hexagonal YPt$_{2}$Pb (space group #194) by r²SCAN -> density ρ 13.53 g/cm³, cohesive energy of the solid 5.44 eV/atom, total density of states (TDOS) at E$_{F}$ 0.48 per eV per atom
orthorhombic InIrS (space group #31) by r²SCAN -> volume 18.5 A^3/atom
orthorhombic BiTeBr (bismuth telluride bromide) (space group #62) by HSE06 -> theoretical energy band gap 1.81 eV [lab value: BiTeBr (rhombohedral): band gap = 0.62 eV]
orthorhombic CrO$_{3}$ (chromium(VI) oxide) (space group #40), compare: mixture by GGA-PBEsol -> volume calculated with the PBEsol functional 16.00 A^3/atom, E$_{form}$ at the PBEsol level -1.632 eV/atom [lab value: volume = 14.71 Å³/atom (diffraction), formation enthalpy = -137 kcal/mol (orthorhombic, 298 K)]
orthorhombic BaSmAuSe$_{3}$ (space group #63) by GGA-PBE -> heat of formation -1.53 eV/atom
SnS (space group R-3m) by r2SCAN+rVV10 -> heat of formation -0.42 eV/atom [lab value: SnS (Pnma): formation enthalpy = -100 kJ/mol (298 K)]
tetragonal CsLi$_{2}$FeF$_{6}$ (space group #107) by r2SCAN+U -> theoretical energy band gap 3.68 eV
triclinic FeRuO$_{3}$F$_{2}$ (space group #2) by r²SCAN -> ΔE vs. competing phases 58 meV/atom
cubic perovskite CsCdF3 (space group Pm-3m) by HSE06 -> theoretical direct band gap 6.71 eV
orthorhombic LiMnFeO$_{4}$ (space group #74) by r2SCAN+rVV10 -> heat of formation -2.01 eV/atom
rhombohedral Ra$_{2}$BaTeO$_{6}$ (space group #148) by r2SCAN, harmonic -> lowest Γ-point optical phonon frequency (r2SCAN, negative if imaginary) 42 cm-1, highest Γ-point phonon frequency without LO-TO splitting (r2SCAN) 701 cm-1, lowest cell-doubling phonon frequency (r2SCAN, negative if imaginary) 27 cm-1, max. imag. phonon freq. (r2SCAN, listed as negative, 0 if none) 0 cm-1, maximum phonon energy ħω_max (r²SCAN) 701 cm-1, average phonon frequency (r2SCAN) 275 cm-1
trigonal Ni$_{2}$In$_{3}$ (space group #164) by GGA-PBE -> shear modulus 47 GPa, Young's modulus 120 GPa
tetragonal CuCo$_{2}$O$_{4}$ (copper cobaltite) (space group #141) by r²SCAN -> bulk modulus 218 GPa
V4N5 (space group I4/m) by the learned potential PET-OMATPES, at its own relaxed structure and not DFT's -> equilibrium volume predicted by a machine-learned interatomic potential 9.05 A^3/atom, formation energy ΔE$_{f}$ with structures relaxed and evaluated by a machine-learned interatomic potential -1.098 eV/atom, MLIP energy above competing phases (MLIP-relaxed structures) 79 meV/atom
hexagonal Ti$_{2}$V$_{3}$ZnSb$_{3}$ (space group #193) by GGA-PBE -> volume 16.8 A^3/atom
trigonal NaSrLaH$_{6}$ (space group #143) by r²SCAN -> magnetic moment per atom 0.00 μB per atom
CaFe3O6 (space group C2/m) by r2SCAN+U -> density ρ 3.96 g/cm³, ΔE vs. competing phases 93 meV/atom
orthorhombic HfPd (space group #62) by time-dependent LDA -> TDDFT principal electron energy-loss peak position 19.5 eV
monoclinic Li$_{4}$AgI$_{5}$ (space group #9) by GGA-PBE -> magnetic moment per atom 0.00 μB per atom
orthorhombic TiVO$_{4}$ (space group #29) by r2SCAN+U -> density ρ 4.96 g/cm³, ΔE vs. competing phases 111 meV/atom
monoclinic Ge$_{3}$O$_{4}$F$_{4}$ (space group #14) by r2SCAN+rVV10 -> shear modulus 47 GPa, Young's modulus 118 GPa
tetragonal Cs$_{2}$Se (caesium selenide) (space group #139) by r²SCAN -> ε$_{∞}$ (r2SCAN) 3.47
hexagonal Ti$_{2}$InN (space group #194) by GGA-PBE -> density ρ 6.41 g/cm³, ΔE vs. competing phases -68 meV/atom, cohesive energy of the solid 5.61 eV/atom, total density of states (TDOS) at E$_{F}$ 0.64 per eV per atom [lab value: density = 6.54 g/cm³ (hexagonal, X-ray density)]
orthorhombic La$_{6}$Ni$_{4}$O$_{13}$ (space group #38) by r2SCAN+U -> heat of formation -2.82 eV/atom
MnBr (space group C2/m) by r2SCAN+U+rVV10 -> density ρ 4.38 g/cm³, ΔE vs. competing phases 293 meV/atom
FeNi (space group R-3m) by r²SCAN -> highest magnetic moment on any atom 2.91 Bohr magnetons, volume magnetization μ$_{0M}$ 1.83 T, abs((N_↑ − N_↓)/(N_↑ + N_↓)) at E$_{F}$ 71 %, energy gain of the FM state over the most stable alternative spin configuration 73 meV per magnetic atom [lab value: Fe0.5Ni0.5 (alloy, Fm-3m): ordered moment = 2.6 μB (for Fe, neutron diffraction and magnetometry); FeNi (fcc, Fm-3m): saturation magnetisation = 1.6 T]
rhombohedral NaGeCl$_{3}$ (space group #148) by HSE06 -> theoretical direct band gap 4.60 eV
rhombohedral Tm$_{3}$Sc$_{3}$S$_{8}$ (space group #166) by GGA-PBE -> volume 21.1 A^3/atom
cubic AlNbO$_{4}$ (aluminium niobate) (space group #216) by GGA-PBE -> theoretical energy band gap 4.88 eV
cubic ordered Hg$_{0.75}$Cd$_{0.25}$ (space group #225) by r²SCAN -> density ρ 11.85 g/cm³, cohesive energy of the solid 0.58 eV/atom, total density of states (TDOS) at E$_{F}$ 0.259 per eV per atom
HfNbO4 (space group P-1) by r2SCAN+D4 -> volume 12.0 A^3/atom
monoclinic Ca$_{2}$MnSbO$_{6}$ (space group #11) by r²SCAN -> volume 11.7 A^3/atom